According to G0W0@r2SCAN, tetragonal Ba2NbO4 (space group I4/mmm) (start: r²SCAN) has a G0W0 quasiparticle weight at the Fermi level (r2SCAN starting point) of 0.576, a quasiparticle band narrowing at the Fermi energy (G₀W₀ on top of r²SCAN) of 3 % and a G0W0 occupied bandwidth (r2SCAN starting point) of 1.37 eV.
At the DFT-PBEsol level, tetragonal GaSi2Sb (space group I-42d) (temperature: 300) shows a maximum directional κ_lat at T = 300 K from the phonon BTE with PBEsol force constants of 44.59 W/(m K), an average κL at 300 K without isotope scattering (PBEsol, phonon BTE) of 44.88 W/(m K), a PBEsol-BTE ratio of four-phonon to total scattering for heat-transporting modes at T = 300 K of 16.7 %, a phonon mean free path at 50% cumulative lattice thermal conductivity at 300 K (BTE, PBEsol) of 492.3 nm, an a-axis lattice thermal conductivity at 300 K (BTE, PBEsol) of 44.59 W/(m K) and a b-axis lattice thermal conductivity κ_lat at 300 K (PBEsol, phonon BTE) of 44.59 W/(m K).
Measurements on Ni3TeO6 (R3) find a formation enthalpy of -1265 kJ/mol (powder, 298 K, transpiration vapour pressure). At the DFT (r2SCAN) level, rhombohedral trinickel tellurate (space group R3) shows a formation energy per atom of -1.18 eV/atom.
According to DFT (r2SCAN), Ag2HfTe3 (space group C2/m) has a G-modulus of 18 GPa and an E of 46 GPa.
According to DFT (r2SCAN), rhombohedral Tm3MgRh4(01-18) (space group R-3m) has a surface energy γ of 1.63 J m⁻².
At the DFT (r2SCAN) level, trigonal BaIn2Ge2 (space group P-3m1) shows a bulk modulus B of 46 GPa.
At the r2SCAN+rVV10 level, orthorhombic BiSbS3 (space group Pnma) shows a bulk modulus B of 34 GPa.
According to DFT (r2SCAN), SrSc2O4 (space group Fd-3m) has a G-modulus of 40 GPa and an E of 110 GPa.